fluorite-type PtGa2 in Fm-3m, -1% biaxial strain in the (110) plane / PET-OMAD-S (machine-learned potential) / volume per atom 17.1 Å^3/atom [measured: unstrained PtGa2 (Fm-3m): volume 17.21 Å³/atom (diffraction)]
wurtzite ZnO in P63mc, no. 186 / DFT (LDA) / volume per atom 11.4 Å^3/atom [measured: volume 11.90 Å³/atom (293 K, diffraction)]
InBP2 in R-3m / MACE-MPA-0 (machine-learned potential) / volume per atom 16.8 Å^3/atom
IrAl2 in P4/mmm / DFT-PBEsol / volume per atom 16.8 Å^3/atom
CaZn2P2 in P-3m1, no. 164, -1% uniaxial strain along [0001] / DFT-PBEsol / volume per atom 18.4 Å^3/atom [measured: unstrained CaZn2P2 (P-3m1): volume 19.31 Å³/atom (diffraction)]
HgH2 in P42/mnm, no. 136 / PET-MAD-S 1.6 (machine-learned potential) / volume per atom 15.6 Å^3/atom
Al2AsP in P-4m2, no. 115, 4 + 4 superlattice / PW91 / volume per atom 22.1 Å^3/atom
chalcopyrite AgAlS2 in I-42d, no. 122 / DFT-PBE / volume per atom 21.7 Å^3/atom [measured: volume 20.80 Å³/atom (diffraction)]
Nb in Im-3m, no. 229 / GFN1-xTB (tight binding) / volume per atom 19.1 Å^3/atom [measured: volume 18.56 Å³/atom (diffraction)]
beta-MoB in Cmcm, no. 63 / DFT (LDA) / volume per atom 10.0 Å^3/atom [measured: MoB (I41/amd): volume 10.23 Å³/atom (diffraction)]
gamma-TiAl in P4/mmm / DFT-r2SCAN / volume per atom 16.1 Å^3/atom
zinc-blende GaAs in F-43m, -4.5% biaxial strain in the (001) plane / PBE+D4 / volume per atom 21.6 Å^3/atom [measured: unstrained GaAs (F-43m): volume 22.59 Å³/atom (diffraction)]
hexagonal TaB2 / DFT-PBE / volume per atom 9.2 Å^3/atom [measured: volume 8.90 Å³/atom (diffraction)]
KSn in Cmcm, no. 63 / DFT-PBEsol / volume per atom 39.8 Å^3/atom [measured: KSn (I41/acd): volume 37.84 Å³/atom (diffraction)]
BN in F-43m, at 2 GPa / DFT-PBE / volume per atom 5.9 Å^3/atom [measured: BN (F-43m) at ambient pressure: volume 5.91 Å³/atom (diffraction)]
HfTi2C3 in I4/mmm, no. 139 / DFT-PBEsol / volume per atom 10.7 Å^3/atom
Y2C in R-3m / PET-OMAD-S (machine-learned potential) / volume per atom 22.2 Å^3/atom [measured: volume 22.71 Å³/atom (diffraction)]
Ta2WCN2 in P3m1 / PET-MAD-S 1.6 (machine-learned potential) / volume per atom 10.7 Å^3/atom
CdTe in Cmc21, no. 36 / DFT-PBEsol / volume per atom 34.2 Å^3/atom [measured: CdTe (F-43m): volume 34.01 Å³/atom (diffraction)]
Li8Te3O in Pm-3m, no. 221 / DFT-PBEsol / volume per atom 18.1 Å^3/atom
AuGa2 in Fm-3m / DFT-r2SCAN / volume per atom 18.9 Å^3/atom [measured: volume 18.57 Å³/atom (diffraction)]
rock-salt HfC in Fm-3m, no. 225 / DFT-r2SCAN / volume per atom 12.6 Å^3/atom
Al2Cu in Immm, no. 71 / DFT-r2SCAN / volume per atom 14.2 Å^3/atom [measured: Al2Cu (I4/mcm): volume 14.96 Å³/atom (diffraction)]
WC-type NbN in P-6m2, no. 187, at 3 GPa / AM05 / volume per atom 10.5 Å^3/atom [measured: NbN (P-6m2) at ambient pressure: volume 10.44 Å³/atom (diffraction)]